DFT results

compound	symmetry	case	theory	remark	result	observed
K2CdSn	Cmcm	neutral Cu interstitial, 32-atom cell, from the pure elements	r2SCAN	-	defect formation enthalpy ΔHf 1.34 eV	-
MnFePdNi	#156	-	r2SCAN	doubtful: it includes the strain energy of another functional's geometry	E_f 0.19 eV per atom	-
ilmenite-type calcium metastannate	-	Ga-on-Sn substitution, 12.5% Ga	HSE06	-	calculated largest spacing between adjacent energy levels near the Fermi level 4.264 eV; calculated E_gap (HOMO-LUMO) 0.317 eV; total spin moment per cell 1 μ_B; highest spin magnetic moment among all atomic sites 0.144 μ_B	undoped CaSnO3 (R-3): band gap = 4.4 eV (powder, optical absorption)
Sn3Ge2	#8	-	HSE06	-	density of states within about 0.4 eV of the Fermi energy 0.382 states/eV per atom	-
zinc monoxide	#87	(110)-oriented surface, 5.8 Å film	HSE06	-	calculated minimum direct energy gap 3.236 eV	bulk ZnO (P63mc): band gap = 3.37 eV (300 K)
Mg2HfZrN4	P2/m	Bi substituting for Zr, 1 in 4	LDA	doubtful: it includes the strain energy of another functional's geometry	substitution energy E_sub 7.62 eV	-
Ba6CaMg	-	(100)-cut slab, about 10 Å thick ({110} on the underlying tetragonal axes), with Li for the outermost Ca	PBEsol	-	density of states within about 0.2 eV of the Fermi energy 1.619 states/eV per atom	-
eta-Ti3Cu3O	-	F-on-O substitution, 1 in 4	PBEsol+DMFT	-	maximum PM-phase persistent d-shell moment 0.339 μ_B; largest equal-time local magnetic moment of any d shell 1.664 μ_B	-
SrCaPtLi	#8	-	SCAN	doubtful: it includes the strain energy of another functional's geometry	enthalpy of mixing ΔH_mix from the R3m end members Sr2PtLi and Ca2PtLi 1.207 meV atom⁻¹	-
BeZnHg3Te5	#1	-	r2SCAN	-	volume 31.0 Å³ per atom	-
Zr3NbAl12	#99	neutral Zr vacancy (site 1 of 3), 64-atom cell	r2SCAN+SOC	-	density of states within about 0.4 eV of the Fermi energy 0.274 states/eV per atom	-
V3Ga2	-	(100) film, about 10 Å thick	HSE06	-	density of states within about 0.2 eV of the Fermi energy 0.501 states/eV per atom	-
LiAgMoO4	#82	(100)-oriented surface, 12.6 Å film	HSEsol	-	calculated minimum direct energy gap 4.435 eV	-
ZrTiSe4	#12	two-dimensional (2D) nanosheet, 1 layer	HSE06+D3(BJ)	-	calculated energy gap 0.55 eV	-
CuCo2As2O8	#2	(001)-oriented surface, 6.2 Å film	HSE06	-	mean nearest-neighbour distance 1.742 Å; height difference between the highest and lowest nuclei in the film 4.837 Å; min. internuclear distance 1.661 Å	-
YInGeS4	#4	Cl-on-S substitution (site 1 of 4), 1 in 16	LAK	-	total spin moment per cell 1 μ_B; highest spin magnetic moment among all atomic sites 0.292 μ_B	-